First-principles data

half-Heusler TiCoAs (F-43m); LDA; ΔHf: -0.97 eV atom⁻¹
Sc2Bi2TeSe (P4mm); HSE06; ΔHf: -0.92 eV atom⁻¹
LaSc5SiSe3S2 (Cm); PET-OMat-S (machine-learned potential); ΔHf: -1.59 eV atom⁻¹
Ag3Rh3Ir6Al4 (Cm); LDA (remark: doubtful: it includes the strain energy of another functional's geometry); ΔHf: -0.21 eV atom⁻¹
ZrFe5B2 (Immm), in the ferromagnetic phase; HSE06 (remark: doubtful: it includes the strain energy of another functional's geometry); ΔHf: -0.19 eV atom⁻¹
NbCr6Ge6 (P6/mmm); PBEsol; ΔHf: -0.15 eV atom⁻¹
Sb3Ga2N5 (I-4m2); LDA (remark: doubtful: it includes the strain energy of another functional's geometry); ΔHf: 0.08 eV atom⁻¹
SbS2 (C2/m), C2/m before relaxation; r2SCAN+D4 (remark: doubtful: it includes the strain energy of another functional's geometry); ΔHf: -0.32 eV atom⁻¹
Zr3Fe2Co (P4/mmm); SevenNet-l3i5 (machine-learned potential); ΔHf: -0.26 eV atom⁻¹
Cd3SiS2F6 (P-3m1); SevenNet-l3i5+D3(BJ) (machine-learned potential); ΔHf: -1.98 eV atom⁻¹
germanium disulfide (GeS2) (Pa-3); r2SCAN-L (remark: doubtful: it includes the strain energy of another functional's geometry); ΔHf: 0.05 eV atom⁻¹; vs lab value: GeS2 (P21/c): formation enthalpy = -125 kJ/mol (at 298 K, by fluorine bomb calorimetry)
Al2B2P3N (P3m1); LDA; ΔHf: -0.55 eV atom⁻¹
Hf2S2SeTe (P21/m); PBEsol; ΔHf: -1.33 eV atom⁻¹
YInOS2 (P4/nmm); OFR2; ΔHf: -2.00 eV atom⁻¹
Ba4AgAu2Bi (R3m), R3m-type order, 25% pairs of dissimilar atoms; r²SCAN; ΔHf: -0.75 eV atom⁻¹
SrNiSn3 (I4mm); SCAN (remark: doubtful: it includes the strain energy of another functional's geometry); ΔHf: -0.49 eV atom⁻¹
CsMgP (P4/nmm); PBEsol; ΔHf: -0.66 eV atom⁻¹
Pd3FePt4 (P4/mmm); HSE06; ΔHf: -0.21 eV atom⁻¹
Rb2SrCdBi2 (P-4m2); r²SCAN; ΔHf: -0.68 eV atom⁻¹
YPd5Al2 (I4/mmm); LDA (remark: doubtful: it includes the strain energy of another functional's geometry); ΔHf: -0.95 eV atom⁻¹
FeIrO4 (I41md); vdW-DF (remark: doubtful: it includes the strain energy of another functional's geometry); ΔHf: -1.17 eV atom⁻¹
Ba2HgP2 (Cmc21); PBEsol; ΔHf: -0.88 eV atom⁻¹
Ti6Ga2O (Fm-3m); LDA (remark: doubtful: it includes the strain energy of another functional's geometry); ΔHf: -1.00 eV atom⁻¹
KLu2NbO6 (P21/c); MACE-MPA-0 (machine-learned potential); ΔHf: -3.07 eV atom⁻¹
Ca2Sn2SeS3 (I4/mmm); PBEsol; ΔHf: -1.31 eV atom⁻¹
Mg4HgTe5 (R-3m); BLYP (remark: doubtful: it includes the strain energy of another functional's geometry); ΔHf: -0.67 eV atom⁻¹
Co6Cu3AlIn2 (C2/m); PBEsol; ΔHf: 0.09 eV atom⁻¹
selenium dioxide (SeO2) (Fm-3m); PBEsol+D3(BJ) (remark: doubtful: it includes the strain energy of another functional's geometry); ΔHf: -0.21 eV atom⁻¹; vs lab value: SeO2 (tetragonal, P42/mbc): formation enthalpy = -225.4 kJ/mol (298.15 K)
KScIn2Br6 (R3); r²SCAN; ΔHf: -1.59 eV atom⁻¹
Cs2PbO2 (P-1); SCAN+rVV10 (remark: doubtful: it includes the strain energy of another functional's geometry); ΔHf: -1.42 eV atom⁻¹
GaIn3As2Sb2 (Pm); rev-vdW-DF2; ΔHf: -0.10 eV atom⁻¹
bridgmanite (MgSiO3) (Pnma); MACE-MPA-0 (machine-learned potential); ΔHf: -2.74 eV atom⁻¹; vs lab value: formation enthalpy = -1445.1 kJ/mol, or -2.9955 eV/atom (perovskite (orthorhombic), 298 K)